Computed values

[r²SCAN+rVV10] tetragonal La2NiAs2 (space group No. 139): computed band gap = 0.00 eV
[r²SCAN0] monoclinic OsRuFe2P8 (space group No. 12): computed band gap = 2.36 eV
[HSE06] cubic ScAgCd2 (space group No. 225), (111) in-plane biaxial strain of +1.6%, no out-of-plane cell relaxation: computed band gap = 0.00 eV
[PBEsol] cubic Zn4SnSiO8 (space group No. 216): computed band gap = 1.34 eV
[CAM-B3LYP+SOC] tetragonal KAg2PS4 (space group No. 121): computed band gap = 5.28 eV; vs measured: optical gap 2.92 eV (at an unstated temperature, from a Tauc plot)
[revM06] tetragonal CuInSiS4 (space group No. 82), (001) plane strained biaxially by +1%: computed band gap = 4.40 eV
[MGGAC] rhombohedral Ba2Pt (space group No. 166): computed band gap = 0.00 eV
[HSE06] tetragonal MoWO5 (space group No. 107): computed band gap = 0.00 eV